{"formula": "strontium zinc cadmium arsenide (Sr4ZnCdAs4)", "sg": "Cm", "case": "same cell size and shape as Ca4ZnCdAs4", "xc": "PBEsol0", "computed band-gap energy [eV]": 1.94}
{"formula": "tetragonal CHN", "sg": "I4mm", "case": "at 4.5 GPa", "xc": "rVV10", "computed band-gap energy [eV]": 5.54}
{"formula": "barium tungsten oxide (Ba2WO5)", "sg": "Pnma", "xc": "HSE06", "computed band-gap energy [eV]": 4.27, "observed": "band gap = 3.9 eV (powder, UV-vis diffuse reflectance)"}
{"formula": "SrMg2AsP", "sg": "P3m1", "case": "1 + 1 superlattice", "xc": "LDA", "computed band-gap energy [eV]": 1.25}